First-principles data

Crystal; Symmetry; Case; lab value; Method; Remark; Result
rhombohedral ZnCd6Te7; No. 160; -; -; HSE06 hybrid DFT; -; theoretical lowest direct band-gap energy E_dir 1.511 eV
tetragonal AuOs2Sc3; No. 123; -; -; HSEsol; -; theoretical energy gap 0.0 eV
monoclinic VZrSe2Te2; No. 10; fixed ZrHfSe2Te2 cell; -; PBEsol+DMFT; -; theoretical energy gap 0.0 eV
trigonal ordered Mg0.5Hg0.5S; No. 156; -; -; PET-OMAD-S (machine-learned potential); -; "Hill shear modulus 14.40 GPa; isotropic Young's modulus in the Voigt–Reuss–Hill (VRH) scheme 39.84 GPa; elastic stiffness constant C11 78.40 GPa; elastic stiffness constant C12 51.55 GPa; elastic stiffness constant C13 42.58 GPa; elastic stiffness constant C33 82.16 GPa"
rhombohedral Ba2NF; No. 166; at a pressure of 8 GPa; -; BEEF-vdW; -; volume per atom 21 Å3/atom
monoclinic Al4N3P; No. 6; biaxially strained by -1.5% in the (001) plane; -; HSE06 hybrid DFT; -; "distance from aluminum to the furthest atom in its first coordination sphere 2.034 Å; ε_zz (z normal to the (001) plane) 1.054 %"
orthorhombic InIr2Y2; No. 71; biaxially strained by -3% in the (100) plane; -; DFT-LDA; -; volume per atom 20 Å3/atom
orthorhombic RhMo; No. 65; -; -; DFT (PBEsol); doubtful: it relaxed to a cell whose proportions differ from the given one's by over 8%; volume per atom 14 Å3/atom
monoclinic SnO2; No. 9; -; SnO2 (P42/mnm): formation enthalpy = -577.6 kJ/mol (298 K); MACE-MPA-0+D3(BJ) (machine-learned potential); -; enthalpy of formation -1.5 eV per atom
tetragonal ZnCdMg2Te4; No. 115; -; -; WC; without LO-TO splitting; highest optical phonon frequency at Γ 294 1/cm
hexagonal Mo3Ta4; No. 191; -; -; r2SCAN meta-GGA; -; electronic density of states near the Fermi level (within about 0.2 eV) 0.887 states/eV per atom
tetragonal AlGa2TlAs4; No. 121; -; -; WC; -; enthalpy of formation -0.2 eV per atom
IrAu3; I4/mmm; -; -; PET-MAD-S 1.6 (machine-learned potential); -; enthalpy of formation 0.4 eV per atom
Ag; -; biaxially strained by +3% in the (111) plane; unstrained Ag (Fm-3m): volume = 17.05 Å³/atom (293 K, diffraction); optB86b-vdW; -; volume per atom 18 Å3/atom
hexagonal SnAuBa; No. 194; (11-20)-plane biaxial strain: +1.5%, cell clamped out of plane; -; PET-MAD-S 1.6 (machine-learned potential); without LO-TO splitting; highest optical phonon frequency at Γ 136 1/cm
tetragonal TiHf2Hg; No. 123; -; -; r2SCAN meta-GGA; -; enthalpy of formation -0.1 eV per atom
orthorhombic ordered Si0.5Ge0.125Sn0.375; No. 25; at a pressure of 0.5 GPa; -; rev-vdW-DF2; -; electronic density of states near the Fermi level (within about 0.2 eV) 0.042 states/eV per atom
rhombohedral Zn7Se3Te4; No. 160; -; -; DFT (PBEsol); without LO-TO splitting; highest optical phonon frequency at Γ 231 1/cm
ZrPd6Sb; P4/mmm; -; -; r2SCAN+SOC; -; theoretical energy gap 0.0 eV
monoclinic HgBeS2; No. 8; biaxially strained by +0.75% in the (001) plane; -; r2SCAN+D3(BJ)-ATM; -; "direction-averaged optical dielectric constant 6.694; direction-averaged n(0) 2.587"
tetragonal CuAgPS4; No. 82; (001)-plane biaxial strain: -4.5%, cell clamped out of plane; -; r2SCAN meta-GGA; without LO-TO splitting; highest optical phonon frequency at Γ 554 1/cm
monoclinic GaAlK2S4; No. 5; -; -; r2SCAN+D3(BJ); doubtful: it includes the strain energy of another functional's geometry; energy of mixing ΔE_mix (reference states: KAlS2 and KGaS2, both in space group C2/c) 2.346 meV/atom
trigonal Hg4OTe3; No. 156; -; -; MACE-MPA-0 (machine-learned potential); without LO-TO splitting; highest optical phonon frequency at Γ 431 1/cm
trigonal CdSrO2; No. 152; fixed SrZnO2 cell; -; HSE06 hybrid DFT; -; theoretical energy gap 3.1 eV
monoclinic CuZnPb4O6; No. 12; fixed Ba4ZnCuO6 cell; -; HSE06 hybrid DFT; -; largest on-site spin moment 0.658 μB
HgZn4SeTe4; Cm; -; -; DFT (PBEsol); -; hole effective mass m_h* harmonically averaged over directions 0.391 m₀
TiAl3-type InPd3; No. 139; -; -; PET-OMat-S (machine-learned potential); -; frequency of the lowest Γ-point optical mode (negative values denote imaginary frequencies) 122.6 1/cm
tetragonal YAgS2; No. 141; -; -; PET-OMat-S (machine-learned potential); without LO-TO splitting; highest optical phonon frequency at Γ 291 1/cm
tetragonal SrBaK2Sb2; No. 115; -; -; DFT-LDA; -; hole effective mass m_h* harmonically averaged over directions 0.999 m₀
tetragonal Au3Ti2; No. 129; -; -; MACE-MPA-0 (machine-learned potential); -; bulk modulus K 160 GPa
orthorhombic GaAlAu4Mg2Ca2; No. 21; biaxially strained by -4.5% in the (010) plane; -; r2SCAN meta-GGA; -; volume per atom 20 Å3/atom
tetragonal Ag2CaSiS4; No. 121; -; -; vdW-DF-C09; doubtful: it relaxed to a cell whose proportions differ from the given one's by over 8%; enthalpy of formation -0.9 eV per atom